* Sr3ZnIn (Cmcm), (001) surface, 8.5 Å film: DFT-PBEsol average nearest-neighbor distance 3.333 angstrom, film thickness (nucleus to nucleus) 5.660 angstrom, smallest interatomic separation 3.204 angstrom
* Sn5AgSb4 (No. 139): r2SCAN+D3(BJ)-ATM cell volume per atom 27.5 Å^3/atom
* Al4AgAu3Sr2 (No. 21), Cd_Al defect (site 3 of 3), 1 out of 12: DFT (r2SCAN) substitutional energy 0.35 eV
* SnSiGe2 (No. 44), (1 1 0) slab, 11.8 Å film with H-terminated surfaces: HSEsol conduction band minimum below the vacuum level 3.33 eV
* NiCoFe2 (No. 160), (11-20) slab, 6.2 Å thick layer: EAM (force field) (remark: doubtful: the cells may differ in a second way, such as a distortion that only some of them made, so their differences needn't come from the stated change) surface energy per unit area 1.92 J/m2
* ZnPd4Y2Si3 (No. 115): r2SCAN+SOC near-Fermi-level density of states (DOS, window half-width ≈ 0.4 eV) 0.486 states/eV per atom
* In3Ru2Sc3 (No. 189), Cd_In defect, 1 out of 9: DFT (r2SCAN) substitutional energy 0.38 eV
* SnInAu2Ba (No. 119), (1 0 0) slab, 9.3 Å thick layer: DFT-PBEsol surface energy per unit area 0.74 J/m2
* CV2, thin (110)-oriented layer, ≈7-Å-thick layer: TASK (remark: doubtful: the gap is so narrow that the bands may be crossed or inverted) calculated minimum vertical band gap 0.022 eV
* SnNa2I3Cl (No. 38): hybrid DFT (HSE06) calculated bandgap 2.88 eV
* ZnPtZr (No. 189): DFT-PBEsol c33 165.4 GPa, c44 71.62 GPa, highest Γ-point phonon frequency of the simulation cell 214.3 cm⁻¹, VRH Poisson's ratio 0.356, isotropic aggregate VP 4.488 km s⁻¹, polycrystalline shear wave velocity 2.122 km s⁻¹
* thortveitite-type Sc2Si2O7, Cu_Si defect, 16.7% Cu doping: DFT-PBEsol net magnetic moment of the simulation cell (spin only) 3 μB, highest spin moment of any atom 1.017 μB
* Cu4Ag5 (No. 164), (10-10) slab, 9.6 Å thick layer: DFT (r2SCAN) near-Fermi-level density of states (DOS, window half-width ≈ 0.2 eV) 0.266 states/eV per atom
* Sn4NiCo (No. 166): PET-OMat-S (machine-learned potential) cell volume per atom 20.1 Å^3/atom
* TiSe2 (No. 29): MS0 calculated bandgap 0.43 eV [observed: TiSe2 (1T, normal state (1x1x1), P-3m1): band gap = 0.07 eV (300 K, earlier equilibrium experiments)]
* Ag5PdBa6 (No. 12), Pd_i^0 defect, 36-atom simulation cell: hybrid DFT (HSE06) near-Fermi-level density of states (DOS, window half-width ≈ 0.4 eV) 0.643 states/eV per atom
* Al2AuPtCa (No. 129), Al_i^0 defect, 30-atom host supercell, chemical potentials taken from the elemental phases: PET-OMat-S (machine-learned potential) (remark: doubtful: a label or description may not fit the structure that was computed) formation enthalpy 1.05 eV
* Co2LaAsN (No. 63): r2SCAN+rVV10 magnetic moment 0.60 μ_B/atom
* RhBa3C3N3 (No. 176), B_C defect, 1 out of 12: HLE16 calculated largest energy gap near the Fermi level 0.254 eV, calculated gap between the highest occupied and lowest unoccupied levels 0.045 eV
* GaFeSc4 (No. 15), (0 0 1) slab, 10.6 Å thick layer: DFT-PBEsol near-Fermi-level density of states (DOS, window half-width ≈ 0.2 eV) 1.103 states/eV per atom
* Ga2Ni5Fe (No. 139), (1 0 0) slab, 9.2 Å thick layer: DFT (r2SCAN) near-Fermi-level density of states (DOS, window half-width ≈ 0.2 eV) 0.674 states/eV per atom, highest spin moment of any atom 3.364 μB
* Zn3Au4Pd2Mg3 (No. 44): DFT (r2SCAN) polycrystalline shear wave velocity 1.526 km s⁻¹, Debye temperature derived from elastic moduli 204.8 K
* La5Ga2 (C2/c), (001) surface, 8.7 Å film: DFT (r2SCAN) calculated bandgap 0.00 eV
* AlGa2In2Sb5 (No. 119): WC (remark: doubtful: it includes the strain energy of another functional's geometry) E_form -0.09 eV per atom